hafnium oxide (HfO₂) (space group P4₂/nmc) (at 4 GPa) was studied in PET-OMat-S (machine-learned potential), where its mean atomic volume equals 11.0 Å^3/atom. Experiment gives HfO2 (P21/c) at ambient pressure a volume of 11.53 Å³/atom (diffraction).
Within r2SCAN meta-GGA, sodium lithium aluminum hydride (Na₂LiAlH₆) (space group Fm3̄m) is found to have a conduction-band effective mass of 0.53 mₑ.
Within DFT (PBE), lithium magnesium indium oxide (LiMg₆InO₈) (space group P4/mmm) (+1.5% biaxial strain in (110), no Poisson relaxation) (remark: doubtful) is found to have a hole effective mass (harmonic mean over directions) of 1.488 mₑ.
Na₂NiC₂O₆ (space group R3̄) was studied in PBE+U, where its magnetic moment equals 0.00 Bohr magnetons per atom.
W₃MoSe₂Te₆ (space group Pm) was studied in optB88-vdW, where its density of states within about 0.4 eV of the Fermi energy equals 0.281 states/eV per atom.
Cd₄Se₃Te (space group P3m1) (uniaxial strain ∥ [0001]: -3%) was studied in bond-order (force field), where its energy difference ΔE with respect to the unstrained lattice equals 5.052 meV/atom and its uniaxial stress (tension positive) equals -1.749 GPa.
Pd was studied in r2SCAN meta-GGA, where its mean atomic volume equals 15.0 Å^3/atom. Measurements on it find a volume of 14.71 Å³/atom (diffraction).
Ga₄TeSe₃ (space group P3m1) (biaxial ε_∥ = -0.5%, (0001) plane) was studied in r²SCAN+rVV10, where its conduction-band effective mass equals 0.12 mₑ.
Within DFT (PBE), silver copper oxide (AgCuO₄) (space group Imma) (uniaxial strain ∥ [010]: +1%) is found to have a first-shell O bond distance (max.) of 2.077 angstrom and an average Poisson strain of -0.208 %.
calcium tin oxide (CaSnO₂) (space group P4mm) was studied in PBE+D3(BJ), where its hole effective mass (harmonic mean over directions) equals 0.989 mₑ.
indium scandium aluminum nitride (InSc₃Al₂N₆) (space group P3m1) (keeping the InGa₃Al₂N₆ lattice) was studied in DFT (PBE), where its hole effective mass (harmonic mean over directions) equals 0.664 mₑ.
Within rev-vdW-DF2, Pb₈SSe₇ (space group Amm2) (uniaxial strain ∥ [100]: -1%) is found to have a uniaxial stress (tension positive) of -1.368 GPa.
SiO₂ (space group P6₂22) was studied in HSE06@PBE, where its calculated lowest direct band-gap energy E_dir equals 7.639 eV. As measured, SiO2 (P42/mnm) has an optical gap of 8.75 eV (single crystal, 290 K, optical absorption threshold).
molybdenum chromium antimonide (MoCrSb₄) (space group P2/m) (biaxial ε_∥ = -0.5%, (001) plane) was studied in DFT (PBEsol), where its lattice parameter a equals 6.043 angstrom, its length of lattice vector b equals 3.204 angstrom, its cell parameter along the c axis equals 6.922 angstrom, its density ρ equals 7.867 g/cm³, its mean NN distance equals 2.678 angstrom and its shortest Cr–neighbor distance in the first coordination shell equals 2.667 angstrom.
GeSi₃O₈ (space group Cmmm) (+1% biaxial strain in (001), no Poisson relaxation) was studied in DFT (PBEsol), where its lowest optical phonon frequency at Γ (imaginary shown as negative) equals 207.1 1/cm, its mean electronic dielectric constant ε_∞ equals 3.704 and its directionally averaged long-wavelength refractive index equals 1.925.
InGa2P2As (space group I-4m2) was studied in DFT (PBEsol), where its mean atomic volume equals 22.7 Å^3/atom.
Within DFT (PBEsol), intermetallic LaNiGa₂ (space group Cmmm) is found to have a lattice parameter a of 4.204 angstrom, a length of lattice vector b of 17.44 angstrom, a cell parameter along the c axis of 4.183 angstrom, a density ρ of 7.302 g/cm³, a mean NN distance of 2.606 angstrom and a shortest La–neighbor distance in the first coordination shell of 3.195 angstrom.
GeSi₂ (space group I4̄m2) (uniaxial strain ∥ [001]: -1%) was studied in GLLB-SC, where its conduction-band effective mass equals 0.28 mₑ.
Within DFT (PBE), a sheet of P is found to have a CBM depth below vacuum of 4.15 eV.
SnSi₂C₃ (space group Cm) (biaxial ε_∥ = -0.75%, (001) plane) was studied in r2SCAN meta-GGA, where its conduction-band effective mass equals 0.31 mₑ.
K2HfF6 (space group Fm-3m) was studied in PET-OMat-S (machine-learned potential), where its mean atomic volume equals 18.6 Å^3/atom.
Within PET-OMAD-S (machine-learned potential), CdIn (space group Pm-3m) is found to have a mean atomic volume of 23.9 Å^3/atom.
h-BN (space group P6₃/mmc) (uniaxial strain ∥ [11̄00]: -1.5%) was studied in GFN1-xTB (tight binding), where its calculated E_gap equals 3.39 eV. In the lab, unstrained BN (h-BN, P63/mmc) shows a band gap of 5.9 eV (approximate).
Within DFT (PBE), intermetallic Pt₂NiAg₂Cu₇ (space group Pmmm) (biaxial ε_∥ = -3.6%, (001) plane) is found to have a density of states within about 0.4 eV of the Fermi energy of 0.447 states/eV per atom, an energy difference ΔE with respect to the unstrained lattice of 16.85 meV/atom and a mean in-plane stress σ_∥ (positive = tensile) of -6.066 GPa.
Within DFT (PBEsol), GeTiO₃ (space group Pm3̄m) is found to have a Voigt–Reuss–Hill shear modulus of 88.93 GPa, a Young's modulus (Voigt–Reuss–Hill average) of 232.0 GPa, an elastic constant C11 of 344.7 GPa, an elastic constant C12 of 124.4 GPa and an elastic constant C44 of 77.05 GPa.
Within MACE-MPA-0 (machine-learned potential), SiGe (space group P3m1) (+3% biaxial strain in the (11-20) plane) is found to have an energy difference ΔE with respect to the unstrained lattice of 18.64 meV/atom and a mean in-plane stress σ_∥ (positive = tensile) of 4.354 GPa.
Within PET-OMat-S (machine-learned potential), chalcopyrite CdSnSb₂ is found to have a Voigt–Reuss–Hill shear modulus of 12.27 GPa, a Young's modulus (Voigt–Reuss–Hill average) of 33.23 GPa, an elastic constant C11 of 45.94 GPa, an elastic constant C12 of 33.33 GPa, an elastic constant C13 of 33.73 GPa and an elastic constant C33 of 47.23 GPa.
Al₂NP (space group P4̄m2) was studied in DFT (PBEsol), where its hole effective mass (harmonic mean over directions) equals 0.478 mₑ.
Within MACE-MPA-0 (machine-learned potential), gallium aluminum nitride (GaAlN₂) (space group P3m1) is found to have a relative energy vs. the Cm polymorph of 5.38 meV/atom.
Within r2SCAN meta-GGA, EuSrHfZrO₆ (space group F4̄3m) (at 4 GPa) is found to have a maximum spin magnetic moment on a single atom of 6.591 μB.
Within DFT (PBE), a sheet of vanadium sulfide (VS₂) (keeping the VSe₂ lattice) is found to have a magnetic moment of 0.32 Bohr magnetons per atom.
Within DFT (PBE), intermetallic RuNiAl₄ (space group R3̄m) is found to have a density of states within about 0.2 eV of the Fermi energy of 0.560 states/eV per atom.